DFT results

According to PBEsol+U, on the structure from r2SCAN+U, of the electrons alone, at long wavelengths, VIn$_3$O$_6$ (R-3, No. 148) has an optical birefringence of 0.062 and a refr. index of 2.303.
According to r2SCAN, of the electrons alone, at long wavelengths, HgBa$_2$I$_6$ (P2$_1$/c, No. 14) has an optical birefringence of 0.152 and a refr. index of 2.142.
According to r2SCAN, of the electrons alone, at long wavelengths, Nd3AlO6 (Cmc21) has an optical birefringence of 0.021 and a refr. index of 1.965.
At the HSEsol, of the electrons alone, at long wavelengths level, chalcopyrite cadmium germanium phosphide shows an optical birefringence of 0.012 and a refr. index of 3.159. Experimentally, it has a size of the birefringence of 0.0551 (at 850 nm, optically positive, prism) and a refractive index of 3.15 (chalcopyrite, at 10600 nm).